Simulation summary

tetragonal Ru2VO6 in No. 136 by r2SCAN => ΔH_f -1.6 eV atom⁻¹
monoclinic CsTaI6 in No. 15 by r2SCAN+rVV10 => magnetic moment per atom 0.0 μB/atom
Na2ScIn3Te6 in I4/mcm by r2SCAN+rVV10 => volume 32 Å³/atom
rhombohedral PbBi2Te4 in No. 166 by HSE06+D3 => ΔH_f -0.3 eV atom⁻¹ [experiment: formation enthalpy = -150 kJ/mol]
orthorhombic K2NiTe2 in No. 71 by r2SCAN+rVV10 => shear modulus G 10 GPa, Young's modulus (Y) 27 GPa
monoclinic SrLa3LuSi3O13 in No. 4, temperature: 300 by HSE06 => HSE06 κ_ph(300 K) along the crystallographic c axis from the Peierls–Boltzmann equation 1.53 W m⁻¹ K⁻¹
hexagonal GaSi4As in No. 186 by r2SCAN+rVV10 => shear modulus G 61 GPa, Young's modulus (Y) 149 GPa
hexagonal YMgSi in No. 194, (11-20)-oriented surface by r2SCAN => WF 3.8 eV
cubic AlSb in No. 223 by HSE06 => calculated E_g^dir 1.40 eV [experiment: AlSb (zincblende, F-43m): smallest direct gap = 2.3 eV (295 K, critical point E0, electroreflectance)]
trigonal MnTe2 in No. 164 by r2SCAN => bulk modulus B 28 GPa [experiment: MnTe2 (Pa-3): bulk modulus = 34.6 GPa (high-pressure neutron powder diffraction)]
VSbO3 in Pnma by r2SCAN+U => ΔH_f -1.8 eV atom⁻¹
rhombohedral DyNi3Al9 in No. 155, (01-12)-oriented surface, no spin by r2SCAN => surface energy 1.8 J/m2
orthorhombic Cs2BaSiTe4 in No. 19, temperature: 300 by Boltzmann equation in PET-MAD, on a structure that the potential relaxed and DFT didn't => κ_C/(κ_P + κ_C) at room temperature (phonon BTE, ML potential) 53.31 %, four-phonon scattering fraction for heat-carrying phonons at room temperature (BTE, MLIP) 9.2 %, cutoff MFP giving half of the total lattice thermal conductivity at room temperature by the BTE with a machine-learned force field 6.0 nm, κ_lat (a axis, 300 K, MLIP-BTE) 0.22 W m⁻¹ K⁻¹, κ_lat along the b axis at room temperature from the phonon Boltzmann equation with a machine-learned potential 0.23 W m⁻¹ K⁻¹, c-axis lattice thermal conductivity at room temperature from the Boltzmann transport equation with a machine-learned potential 0.23 W m⁻¹ K⁻¹
monoclinic Y3CP in No. 12 by r2SCAN => ΔH_f -0.9 eV atom⁻¹
rhombohedral Zr2Nb2C3O in No. 166 by r2SCAN => shear modulus G 157 GPa, Young's modulus (Y) 391 GPa
trigonal LiSrPO4 in No. 159 by r2SCAN => calculated E_g^dir 5.50 eV
CrVO2(OH)2 in C2/m, temperature: 300 by r2SCAN+rVV10 => Γ_4ph/Γ_total of heat-carrying phonons at room temperature (r2SCAN, BTE) 8.2 %, phonon mean free path at 50% cumulative lattice thermal conductivity at room temperature (BTE, r2SCAN) 96.9 nm
TlPbZrTaO6 in Aem2, (010) surface by r2SCAN => surface energy 0.9 J/m2
rhombohedral ScBr3 in No. 148 by r2SCAN+rVV10 => volume 30 Å³/atom
rhombohedral CsNaSn2Sb2 in No. 166 by derived from AMSET without the carriers' screening of phonons (r2SCAN's bands fitted to HSE06's, with spin-orbit coupling), and from the phonons' Boltzmann equation (r2SCAN+rVV10) => figure of merit zT at 600 K and optimal electron doping, with κ_l scaled from its 300 K value 1.91
monoclinic MnTiN2 in No. 13 by r2SCAN => magnetic moment per atom 0.0 μB/atom
Ca2RhO4 in Cmce by r2SCAN => calculated E_gap 0.0 eV
tetragonal BaSnP2 in No. 122 by HSE06+D3 => volume 27 Å³/atom
triclinic MgSc4Ti11N17 in No. 1, wavelength: 633, thickness: 10 by r2SCAN => lowest plasma energy E_p over electric-field directions 1.88 eV, principal plasma energy ratio ħω_p,mid/ħω_p,max 0.90, reflectance R at λ = 633 nm 21 %, plasmonic figure of merit −ε′/ε″ at 633 nm 0.00, CIE L* 54, a* (CIE 1976 L*a*b*) 0.00